Calculations on AlBN2 (R3m, #160) (-2% biaxial strain in the (0001) plane) with SevenNet-l3i5 (machine-learned potential) (remark: without LO-TO splitting) yield a top zone-centre optical mode of 939 1/cm.

With PET-OMAD-S (machine-learned potential), we obtain for hcp K (remark: without LO-TO splitting) a top zone-centre optical mode of 80 1/cm.

Calculations on TaN (I41md) (-0.5% biaxial strain in the (110) plane) with r²SCAN yield an elastic strain energy of 1.342 meV per atom and a mean in-plane stress σ∥ (positive = tensile) of -4.031 GPa.

With GGA-PBEsol, we obtain for Zr3HfS8 (P-4m2) (remark: doubtful) a mh* (harmonic average over directions) of 0.345 m₀.

Calculations on In2AlP3 (P3m1, #156) with r²SCAN (remark: without LO-TO splitting) yield a top zone-centre optical mode of 434 1/cm.

With GGA-PBE, we obtain for V4Ni4SnSi3 (P-43m, #215) (-2.4% uniaxial strain along [111]) a largest local spin magnetic moment μ_spin of 1.187 μB, an elastic strain energy of 5.327 meV per atom and a uniaxial tensile stress (negative in compression) of -4.852 GPa.

Calculations on BiScO3 (P3m1) with LAK yield a volume of 13.8 Å^3/atom. In the lab, BiScO3 (C2) shows a volume of 13.73 Å³/atom (diffraction).

With GGA-PBE, we obtain for AgCuAl2 (P2/m, #10) a density of states at the Fermi level of 0.322 states/eV per atom, an avg. Fermi velocity vF of 9.066 10⁵ m/s, a Hill-averaged shear modulus GH of 29.06 GPa, a Hill-averaged Young's modulus of 79.34 GPa, a Poisson's ratio (Voigt–Reuss–Hill average) of 0.365 and an aggregate compressional wave velocity VP of 4.745 km/s.

With PBE+D3(BJ), we obtain for SnSi4C5 (R3m) (+1.5% biaxial strain in the (10-10) plane, other dimensions held) a mh* (harmonic average over directions) of 0.570 m₀.

Calculations on BaSeO4 (F-43m, #216) with GGA-PBEsol yield a volume of 18.1 Å^3/atom. When BaSeO4 (Pnma) is measured, the volume is 15.63 Å³/atom (293 K, diffraction).

Calculations on Ti3GeO8 (Cm, #8) with rigid-ion Morse (force field) (remark: doubtful: it relaxed to a cell whose proportions differ from the given one's by over 8%) yield a volume of 11.9 Å^3/atom.

With GW (G₀W₀@LDA), we obtain for Mg3Sb2 (P-3m1) a theoretical band gap of 0.45 eV. Experiment gives Mg3Sb2 (P-3m1) a band gap of 0.82 eV (0 K).